formula	symmetry	case	lab value	method	remark	V/N [Å³/atom]
ordered PbS0.4Se0.6	I4/mmm	biaxial ε∥ = +1.5%, (001) plane	-	HSE06	-	29
ordered Sc0.25In0.25Al0.5N	P-4m2	-	-	PBEsol	-	13
Ge3Si2C	Imm2	-	-	PET-OMAD-S (machine-learned potential)	-	17
Li2CdSiSe4	I-4	-	-	rev-vdW-DF2	-	25
ordered Mg0.25Zn0.75S0.25Te0.5Se0.25	Pmm2	-	-	PET-OMAD-S (machine-learned potential)	-	25
Ti2Al	P6_3/mmc	-	-	MACE-MPA-0 (machine-learned potential)	-	17
Nb2Ta	C2/m	uniaxial strain ∥ [100]: +1.5%	-	r²SCAN+SOC	-	18
purple gold (AuAl2)	-	-	volume 18.00 Å³/atom (diffraction)	r2SCAN	-	18
SrCO3	R3m	-	SrCO3 (Pnma): volume 12.76 Å³/atom (diffraction)	MS0	-	13
TiVN	P4/nmm	-	-	r2SCAN	-	11
ZrS2	Fd-3m	-	-	PBEsol	-	23
LaYO3	P-3m1	uniaxial strain ∥ [0001]: +2%	-	r2SCAN	-	15
TiNbRu3Ag	Amm2	-	-	optB88-vdW	-	15
BaMgSeS	Pmm2	-	-	r2SCAN	-	27
SnGeSi6	P-42m	-	-	r2SCAN	-	22
CaCdO2	P4/mmm	-	-	r²SCAN+SOC	-	13
Be2Cd2SeTe3	Amm2	-	-	PET-MAD-S 1.6 (machine-learned potential)	-	27
Nd3SrN	Pm-3m	-	-	r2SCAN	doubtful: the run may have ended in a false, metastable or unconverged electronic or spin state	29
ScMnFe4	F-43m	-	-	HSE06	-	15
Li2CdSnSe4	I-42m	-	Li2CdSnSe4 (Pna21): volume 25.80 Å³/atom (293 K, diffraction)	vdW-DF-cx	-	26
ordered LiBa0.75Sr0.25P	C2/m	-	-	LDA	-	23
Hf3N4	Pnma	-	Hf3N4 (I-43d): volume 10.75 Å³/atom (diffraction)	PET-MAD-S 1.6+D3(BJ) (machine-learned potential)	-	12
ZrNiSi2	P4/nmm	-	-	r2SCAN	-	15
Al4N2PAs	R3m	-	-	PBEsol	-	15